[MACE-MPA-0 (machine-learned potential)] CoSiN2 (P63/mmc): volume = 10 Å³ per atom
[MACE-MPA-0 (machine-learned potential)] LiFeZrSnO6 (R3) (remark: not the ground state): elastic constant C44 = 54.37 GPa, highest zone-centre vibration of the computed cell = 615.0 cm⁻¹, energy of mixing from LiFeSn2O6 and LiFeZr2O6 in the R3 structure = 27.98 meV/atom, Poisson's ratio (Hill average) = 0.299, longitudinal speed of sound in a polycrystal = 6.305 km/s, transverse speed of sound in a polycrystal = 3.374 km/s
[DFT-HSE06] antiperovskite Ca3SnO (Pm-3m), +2.25% biaxial strain in the (110) plane, other dimensions held (remark: without LO-TO splitting): highest zone-center phonon = 278 cm⁻¹
[DFT-PBEsol] Ca2AgAu5Ga4 (Immm): formation energy = -0.5 eV per atom
[DFT-PBEsol] LT-TiPtGe: lowest optical phonon at the zone centre (negative if imaginary) = 199.3 cm⁻¹
[LAK] ordered Ba0.5Sr0.5As (P-6m2) (remark: doubtful: it includes the strain energy of another functional's geometry): formation energy = -1.2 eV per atom
[DFT-PBEsol] Ti2YS (R3m): formation energy = -0.7 eV per atom
[sX-LDA] rhombohedral Bi2Se3 (R-3m), +2.4% uniaxial strain along [11-20]: theoretical band gap = 0.5 eV; vs experiment: unstrained Bi2Se3 (tetradymite, R-3m): band gap 0.27 eV (298 K)
[PET-OMat-S (machine-learned potential)] ordered Hg0.5Cd0.5SnSb2 (I-4): bulk modulus = 37 GPa
[PET-OMat-S+D3(BJ) (machine-learned potential)] ordered Na0.25Li0.75CuS (C2/m) (remark: doubtful: it relaxed to a cell whose proportions differ from the given one's by over 8%): transverse speed of sound in a polycrystal = 2.683 km/s, elastic Debye temperature = 370.7 K
[DFT-PBEsol] Al5Ga (Cmmm): electron-phonon coupling constant λ = 0.512, electrons' mean free path at 300 K = 15.68 nm
[HSE12] Rh5Sn (Cmmm): theoretical band gap = 0.0 eV
[DFT-HSE06] GeSe2 (germanium diselenide) (I4/mcm), lattice fixed to that of PbSe2 (remark: without LO-TO splitting): highest zone-center phonon = 254 cm⁻¹
[PET-OMat-S (machine-learned potential)] CdSn3S4 (P4/mmm): elastic constant C44 = 12.15 GPa, Poisson's ratio (Hill average) = 0.312, longitudinal speed of sound in a polycrystal = 4.095 km/s, transverse speed of sound in a polycrystal = 2.140 km/s, elastic Debye temperature = 247.0 K
[DFT (LDA)] PdZn2 (P-3m1): lowest optical phonon at the zone centre (negative if imaginary) = 92.87 cm⁻¹
[SevenNet-l3i5 (machine-learned potential)] Cr3WSi8 (C222): elastic Debye temperature = 496.1 K
[MACE-MPA-0+D3(BJ) (machine-learned potential)] YGaSe3 (R3m): bulk modulus = 34 GPa
[r2SCAN+SOC] NbZrN (P4/nmm): density of states within about 0.2 eV of the Fermi level = 0.553 states/eV per atom
[r2SCAN+SOC] AgCu2Al3 (P-3m1): density of states within about 0.2 eV of the Fermi level = 0.321 states/eV per atom
[PET-OMat-S (machine-learned potential)] Fe2Mn3Ni (C2/m) (remark: not the ground state): formation energy = 0.0 eV per atom
[DFT-PBEsol] Sc2GaAl2N5 (R3m): hole mass (harmonic mean over directions) = 0.627 m_e, shear modulus (Hill average) = 153.3 GPa, Young's modulus (Hill average) = 376.7 GPa, elastic constant C11 = 468.1 GPa, elastic constant C12 = 131.0 GPa
[optPBE-vdW] Cs2ScInBr6 (R-3): formation energy = -1.9 eV per atom
[DFT-HSE06] Ba2AgMg (Amm2): transverse speed of sound in a polycrystal = 1.312 km/s, elastic Debye temperature = 125.8 K
[DFT (LDA)] pyrite-type platinum diantimonide (Pa-3): volume = 22 Å³ per atom; vs experiment: volume 22.28 Å³/atom (diffraction)
[PET-MAD-S 1.6+D3(BJ) (machine-learned potential)] NaInH4 (Cmcm): volume = 15 Å³ per atom
[DFT-r2SCAN] Mg2BiS (R-3m): density of states within about 0.2 eV of the Fermi level = 0.214 states/eV per atom, mean Fermi velocity = 9.230 10⁵ m/s
[mBJ] SrCaWMoO8 (I-4) (remark: doubtful): electron effective mass = 5.52 electron masses
[mBJ] MgCu2SnSeTe3 (Cm): theoretical band gap = 0.4 eV
[DFT-r2SCAN] RbKCdTe2 (I-4m2): formation energy = -0.8 eV per atom
[MACE-MPA-0 (machine-learned potential)] Ca3SiS (Imma): volume = 28 Å³ per atom
[DFT-r2SCAN] cubic Mn2RuSn (F-43m), (111)-plane biaxial strain: -1% (remark: without LO-TO splitting): highest zone-center phonon = 248 cm⁻¹
[DFT (LDA)] ordered Ca2AuSb0.5P0.5 (P2/m), lattice fixed to that of Ca4Au2AsP: theoretical band gap = 0.0 eV